| crystal | symmetry | case | lab value | theory | remark | result |
|---|---|---|---|---|---|---|
| Nb-V-Ir compound NbV4Ir | F-43m, no. 216 | - | - | PBEsol | without LO-TO splitting | highest zone-center phonon frequency 420 cm-1 |
| Zr-V-Ni compound Zr2VNi3 | R-3m, no. 166 | - | - | r2SCAN | - | density of states within about 0.2 eV of the Fermi level 1.216 states/eV per atom |
| ZrNi2Ge | P63/mmc | +0.8% biaxial strain in the (0001) plane | - | r2SCAN | - | strain normal to the (0001) plane -0.589 % |
| calcium magnesium platinum germanide (Ca2MgPt4Ge3) | P-4m2, no. 115 | -3% biaxial strain in the (110) plane, other dimensions held | - | r2SCAN | - | density of states within about 0.2 eV of the Fermi level 0.492 states/eV per atom; energy relative to the unstrained cell 27.76 meV/atom; mean in-plane stress, positive in tension -8.472 GPa |
| Co4PtPdNi2 | Cmmm | at 10 GPa | - | MVS | - | computed band gap 0.00 eV |
| Nb-Mo-Ga compound NbMoGa6 | P4/mmm, no. 123 | on the lattice of NbMoAl6 | - | LDA | - | density of states within about 0.2 eV of the Fermi level 0.458 states/eV per atom; spin polarisation near the Fermi level 17.64 %; largest spin moment on one atom 0.278 μB |
| Ca-Pd-Bi compound CaPd6Bi | Amm2, no. 38 | - | - | SevenNet-l3i5 (machine-learned potential) | - | volume 17.6 Å³/atom |
| Ti5C2N3 | Immm | - | - | r2SCAN | - | density of states within about 0.2 eV of the Fermi level 0.347 states/eV per atom |
| LiAg2PSe4 | I-4, no. 82 | - | - | GW (G₀W₀@r2SCAN) | - | computed band gap 2.04 eV |
| Ba-Mg-Zn compound Ba4Mg3Zn | P4/mmm, no. 123 | +2.4% biaxial strain in the (001) plane | - | r2SCAN | - | volume 40.5 Å³/atom |
| alpha-SnSe | - | +1.12% shear strain between [010] and [001] | - | rev-vdW-DF2 | - | mean electron effective mass 0.16 m_e |
| zirconium palladium indium phosphide (Zr2Pd2InP) | I-42d, no. 122 | +1.5% biaxial strain in the (100) plane | - | PBEsol | - | onset of strong absorption (10 per μm) 1.190 eV; reflectance at 589 nm 52.34 %; refractive index at 589 nm 4.730; extinction coefficient at 589 nm 2.620; refractive index at 193 nm 1.836; extinction coefficient at 193 nm 2.668 |
| Ni-Cu-Al compound NiCuAl2 | Imm2, no. 44 | +2% biaxial strain in the (001) plane | - | MS-B86bl | - | density of states within about 0.2 eV of the Fermi level 0.391 states/eV per atom; mean Fermi velocity 6.525 10⁵ m/s |
| D022 TiAl3 | - | - | shear modulus 93 GPa (tI8, polycrystal, average of single-crystal constants), Young's modulus 215 GPa, C11 217.7 GPa (tetragonal, single crystal), C12 57.7 GPa (tetragonal, single crystal), C13 45.5 GPa (tetragonal, single crystal), C33 217.5 GPa (tetragonal, single crystal) | EAM (force field) | doubtful: it relaxed to a cell whose proportions differ from the given one's by over 8% | shear modulus (Hill average) 20.40 GPa; Young's modulus (Hill average) 53.69 GPa; elastic constant C11 71.79 GPa; elastic constant C12 44.24 GPa; elastic constant C13 37.27 GPa; elastic constant C33 60.50 GPa |
| U-Rh-In compound URhIn | P-62m, no. 189 | +0.5% biaxial strain in the (0001) plane | - | HSE06 | - | computed band gap 0.00 eV |
| GaSF | P3m1, no. 156 | - | - | GW (G₀W₀@r2SCAN) | - | computed smallest direct gap 5.430 eV |
| V-W compound V3W2 | C2/m, no. 12 | - | - | PET-OMat-S (machine-learned potential) | without LO-TO splitting | highest zone-center phonon frequency 272 cm-1 |
| BaAg2SnSi | I4mm | - | - | PET-OMat-S (machine-learned potential) | without LO-TO splitting | highest zone-center phonon frequency 240 cm-1 |
| CsCoC4O4 | I-4, no. 82 | -1% biaxial strain in the (001) plane | - | PET-OMat-S (machine-learned potential) | - | volume 19.5 Å³/atom |
| cesium gold bromide (CsAuBr2) | P4/nmm, no. 129 | - | - | PBEsol+D3(BJ) | - | mean electron effective mass 0.19 m_e |
| Ba-Zn-Al compound Ba2ZnAl | Imm2, no. 44 | - | - | MACE-MPA-0 (machine-learned potential) | without LO-TO splitting | highest zone-center phonon frequency 212 cm-1 |
| InGa2Al2P5 | I-4m2 | -1.5% biaxial strain in the (001) plane | - | PET-OMat-S (machine-learned potential) | - | volume 21.5 Å³/atom |
| TaNbNiAl | F-43m | - | - | r2SCAN | - | density of states within about 0.2 eV of the Fermi level 1.435 states/eV per atom; mean Fermi velocity 2.132 10⁵ m/s; shear modulus (Hill average) 22.63 GPa; Young's modulus (Hill average) 64.91 GPa; elastic constant C11 194.1 GPa; elastic constant C12 148.6 GPa |
| hafnium niobium oxide (Hf3NbO8) | P-4m2, no. 115 | -2.25% biaxial strain in the (001) plane | - | PBEsol | - | energy relative to the unstrained cell 21.91 meV/atom; mean in-plane stress, positive in tension -14.72 GPa |
| tantalum tin oxide (Ta3SnO8) | P2, no. 3 | - | - | revTPSS | doubtful: it includes the strain energy of another functional's geometry | formation energy -2.36 eV/atom |
| Np | Im-3m, no. 229 | - | Np (Pnma): volume 19.22 Å³/atom (diffraction) | MS-B86bl | - | volume 16.6 Å³/atom |
| La2Sn2O7 | Fd-3m | +1.5% shear strain between [001] and [110] | unstrained La2Sn2O7 (pyrochlore, Fd-3m): band gap 4.5 eV | PBE0 | - | computed smallest direct gap 5.193 eV |
| manganese tungsten phosphide (MnWP2) | P6_3/mmc, no. 194 | - | - | HSE06 | - | computed band gap 0.00 eV |
| Cs2RbAsF6 | Fm-3m, no. 225 | -1.2% biaxial strain in the (110) plane | - | HSE06 | - | computed smallest direct gap 5.869 eV; energy relative to the unstrained cell 1.213 meV/atom; mean in-plane stress, positive in tension -0.622 GPa |
| MgCu2SiS2Se2 | C2, no. 5 | - | - | r2SCAN | - | formation energy -0.75 eV/atom |
| La6O6SeS2 | P-31m, no. 162 | on the lattice of Yb6O6SeS2 | - | r2SCAN50 | - | computed band gap 6.61 eV |
| Ni-Cu-Zn compound Ni2CuZn | Fm-3m, no. 225 | - | - | r2SCAN | - | formation energy -0.10 eV/atom |